DFT results

formula & space group & case & functional & remark & result & observed \\
\hline
AgTl$_5$ & P4/mmm & at the lattice parameters of AgIn$_5$ & PBEsol & - & density of states N(E) averaged over approximately E$_F$ ± 0.2 eV 0.438 states/eV per atom & - \\
ordered Hf$_{0.75}$Ti$_{0.25}$S$_2$ & - & atomically thin sheet, biaxial in-plane strain ε = -3% & HISS & - & electron affinity 5.35 eV & - \\
GaIn$_5$P$_4$Sb$_2$ & Cm & - & PBEsol & - & mean atomic volume 27.2 Å³ per atom & - \\
HgPbSe$_4$Zn$_2$ & P3m1 & - & WC & doubtful: it includes the strain energy of another functional's geometry & heat of formation -0.39 eV/atom & - \\
HfMnSb$_2$ & P$\bar{3}$m1 & - & PET-OMat-S (machine-learned potential) & - & softest optical mode frequency at q = 0 (negative if unstable) 128.5 cm^-1 & - \\
ordered Ga$_{0.5}$Al$_{0.5}$P$_{0.5}$As$_{0.5}$ & P3m1 & -1.5% biaxial strain parallel to (0001) & PBEsol & - & hole effective mass (harmonic mean over directions) 0.202 m0; strain energy per atom 5.945 meV atom⁻¹; avg. in-plane stress (+ = tension) -2.888 GPa & - \\
Mg4STe3 & P3m1 & - & vdW-DF-cx & - & average electron effective mass 0.24 m0 & - \\
La4Ti3O12 & R-3 & - & MACE-MPA-0 (machine-learned potential) & - & heat of formation -3.50 eV/atom & - \\
AuCu2GeTe4 & P1 & - & r²SCAN & - & density of states N(E) averaged over approximately E$_F$ ± 0.4 eV 0.408 states/eV per atom; energy per atom referenced to the I$\bar{4}$2m atomic arrangement 3.180 meV atom⁻¹ & - \\
chalcopyrite CuGaTe$_2$ & - & uniaxial [110] strain of -0.5% & HSE06 & - & calculated energy gap 1.34 eV & unstrained CuGaTe2 (chalcopyrite, I-42d): band gap = 1.18 eV \\
L11 CuPt & R$\bar{3}$m & uniaxial [11$\bar{2}$0] strain of -0.5% & r²SCAN & - & c-axis lattice parameter 12.82 angstrom; calculated density 15.76 g cm⁻³; average distance from each atom to its closest neighbor 2.649 angstrom; minimum first-shell coordination distance d$_{min}$ of Cu 2.649 angstrom; maximum first-shell Cu–neighbour separation r$_{max}$ 2.717 angstrom; strain averaged over the two transverse directions 0.157 % & unstrained CuPt (L1_1 (rhombohedral, ordered), R-3m): a = 2.7, c = 12.9 Å; unstrained CuPt (hongshiite, R-3m): density = 15.75 g/cm³ \\
Na2ScInCl6 & R3 & R3 order with 50% unlike pairs & SevenNet-0 (machine-learned potential) & - & heat of formation -1.84 eV/atom & - \\
NbRuCoTi & F-43m & - & r²SCAN & not the ground state & density of states N(E) averaged over approximately E$_F$ ± 0.2 eV 0.496 states/eV per atom; Fermi-surface average of v$_F$ 3.645 10⁵ m/s; spin polarization around the Fermi energy 35.71 %; isotropic shear modulus μ (Hill approximation) 78.83 GPa; isotropic Young's modulus in the Voigt–Reuss–Hill (VRH) scheme 209.9 GPa; C$_{11}$ 300.0 GPa & - \\
Bi$_2$CaIn$_2$ & P6$_3$/mmc & - & MACE-MPA-0 (machine-learned potential) & - & isotropic shear modulus μ (Hill approximation) 13.58 GPa; isotropic Young's modulus in the Voigt–Reuss–Hill (VRH) scheme 35.46 GPa; C$_{11}$ 47.20 GPa; C$_{12}$ 21.27 GPa; C$_{13}$ 22.64 GPa; C$_{33}$ 46.19 GPa & - \\
post-perovskite Fe2O3 & Cmcm & -0.8% biaxial strain in the (001) plane & rigid-ion Morse (force field) & - & mean atomic volume 8.9 Å³ per atom & unstrained Fe2O3 (R-3c): volume = 10.06 Å³/atom (diffraction) \\
ordered Sn$_{0.5}$Si$_{0.5}$C$_7$ & R3m & - & r²SCAN & - & heat of formation 0.63 eV/atom & - \\